Simulation summary

| Crystal | Space group | Case | Method | Remark | Result | measured |
|---|---|---|---|---|---|---|
| amorphous indium zinc oxide with an atomic In:Zn ratio of 5:1 | - | O atom (bonded to 4 In; 2.96 Å from the defect) at an O vacancy holding one H (charge +1; as H on metal; the missing O was bonded to 3 In; nearest metals In at 2.1 Å, In at 2.3 Å, In at 2.5 Å, In at 3.1 Å and In at 3.2 Å) | HSE06 on r2SCAN geometries | such values missed their lab check; a learned potential made the glass | quadrupole coupling C_Q of ¹⁷O -2.62 MHz | - |
| Cu | Fm-3m | Mn on Cu's site next to a vacancy of Cu, in the lowest form on its migration path | r2SCAN | a rival form or path lies close; the same calculation in PBEsol missed its lab check | relaxation volume -0.4 Å³ | - |
| decomposition of adsorbed cyclo[CH₂CH₂CH₂CH₂CHCH] to adsorbed cyclo[CH₂CH₂CH₂CHCHCH] and adsorbed H on Si-terminated tetragonal WSi₂(112) | - | - | rev-vdW-DF2 | not checked against measurements | reaction energy (each species adsorbed separately) -0.12 eV | - |
| reaction TaCp(NH)(CO)* → TaCpN(CO)* + H* on N-terminated ε-TaN(10-11) | - | - | rev-vdW-DF2 | - | N-H distance in the transition state (breaking bond) 1.36 Å; magnitude of the transition state's imaginary frequency (rigid slab) 1409 cm-1; net Bader charge on the adsorbate in the transition state -1.23 e; zero-point correction to the forward barrier -0.17 eV | - |
| Si | Fd-3m | 30° Shockley partial, Burgers vector 1/6⟨112⟩, line along ⟨110⟩, glide plane (111), core structure: glide set, with its core atoms paired along the line, dipole array with cores 18 Å apart | r2SCAN | the same calculation in HSE06 missed its lab check | highest filled level above the bulk valence band (with a bulk gap of 0.77 eV) 0.14 eV; lowest empty level above the bulk valence band (with a bulk gap of 0.77 eV) 0.73 eV | - |
| electron-impact ion-pair formation from gas-phase Si(SiCl₃)Cl giving rearranged Si(SiCl₃)⁺ and Cl⁻ | - | - | B2GP-PLYP-D3(BJ)//ωB97X-D3(BJ) | not checked against measurements | thermochemical threshold energy at 0 K 8.00 eV | - |
| am-InGaZnO₄ | - | O atom (bonded to 3 In and 1 Zn; 3.44 Å from the defect) at an O vacancy holding one H (charge +1; as H on metal; the missing O was bonded to 1 In, 1 Ga and 1 Zn; nearest metals Ga at 2.0 Å, Zn at 2.0 Å, In at 2.5 Å, Zn at 3.2 Å and In at 3.4 Å) | r2SCAN | not checked against measurements; a learned potential made the glass; without the cell's charged background, about 0.2 eV higher per unit of positive charge; with the core hole its sign may differ | initial-state O 1s binding-energy shift (relative to its element's mean in the defect-free film) -0.07 eV; initial-state O 1s binding-energy shift (relative to the same atom without the defect) 0.14 eV | - |
| diffusion of the interstitial H along the Σ13 (510)[001] symmetric tilt grain boundary in rock-salt TiN | - | - | r2SCAN | not checked against measurements | migration barrier (along [001]) 1.03 eV | - |
| pair of neutral K and Mn atoms in vacuum | - | lowest-energy electronic state found | scalar-relativistic r2SCAN | - | energy of the next electron configuration found above the lowest (0.9 Å apart) 0.82 eV; energy of the next electron configuration found above the lowest (1 Å apart) 0.04 eV; energy of the next electron configuration found above the lowest (1.1 Å apart) 0.04 eV; energy of the next electron configuration found above the lowest (1.2 Å apart) 0.02 eV; energy of the next electron configuration found above the lowest (1.3 Å apart) 0.23 eV; energy of the next electron configuration found above the lowest (1.4 Å apart) 0.32 eV | - |
| clean (001) face of TiSi₂ in the C54 structure | - | F atom (bonded to W; F-W 1.95 Å; one of 2 alike) of intact adsorbed WF6, adsorption density 0.64 nm⁻² | r2SCAN+rVV10 | the thin slab distorts; the surface is metastable, as it has a lower form; at best metastable, as a reacted form is lower | height above the adsorbate-free surface's top heavy atom 2.4 Å | - |
| tolbachite (CuCl₂) | C2/m | - | rev-vdW-DF2 | open d shells are described poorly without a U; only collinear orders in a small cell were searched | net magnetic moment per formula unit 0.98 μB; largest atomic moment 0.50 μB | ordered moment 0.5 μB (monoclinic layered, for Cu, 2 K, neutron powder diffraction) |
| V_O–H complex near the a-SiO₂/a-InGaZnO₄ interface, model 2 | - | 2.1 Å deep in a-InGaZnO₄, measured from interface 2 | HISS | one site in one model; a lower structure may be missing; the passivant doesn't stay bonded at the defect; its depth differs with its charge; not checked against measurements | binding energy (positive if bound) relative to a free H atom (Fermi level at the VBM of amorphous InGaZnO4) 5.66 eV; binding energy (positive if bound) relative to a free H atom (Fermi level at mid-gap of amorphous InGaZnO4) 3.88 eV; binding energy (positive if bound) relative to a free H atom (Fermi level at the CBM of amorphous InGaZnO4) 2.10 eV | - |
| gaseous InH2(NMe2) | - | - | PBE0-D3(BJ) | - | In-H distance (centre to ligand) 1.713 Å; In-N distance (centre to ligand) 2.019 Å; intrinsic atomic orbital charge on the central In 0.67 e; Bader charge on the central In 1.22 e | - |
| gas-phase reaction RuO4 + SiH3NHSiH3 → RuO3(N(SiH3)2)(OH) | - | second reactant: a molecular model of an imide bridge; surface modeled: silicon nitride | transition-state theory with Eckart tunneling on ωB97M-V//ωB97X-D3(BJ) | not checked against measurements; spin-contaminated; part of the path wasn't followed, so the barrier may be higher | log10 of the reaction probability per collision (100 °C, high-pressure limit) -24.3; log10 of the reaction probability per collision (200 °C, high-pressure limit) -20.4; log10 of the reaction probability per collision (300 °C, high-pressure limit) -17.7; log10 of the reaction probability per collision (400 °C, high-pressure limit) -15.8 | - |
| α-quartz SiO₂ | P3₂21 | Os_{Si}, net spin moment: 1 μB for charge +1, 0 μB for charge 0 | DD-r2SCAN | the spin is unsure; such values missed their lab check | relaxation energy (charge +1, from the geometry of charge 0) 1.19 eV; Huang Rhys factor (charge +1, from the geometry of charge 0) 40; effective phonon energy (charge +1, along the +1/0 configuration coordinate) 23 meV; relaxation energy (charge 0, from the geometry of charge +1) 1.23 eV; Huang Rhys factor (charge 0, from the geometry of charge +1) 34; effective phonon energy (charge 0, along the +1/0 configuration coordinate) 28 meV | - |
| gas-phase dissociative electron attachment e⁻ + Mo(iPrCp)H2 → Mo(iPrCp)H + H⁻ | - | - | PBE0-D3(BJ)//ωB97X-D3(BJ) | not checked against measurements; a ground state's spin is unsure | thermochemical threshold energy at 0 K 2.15 eV | - |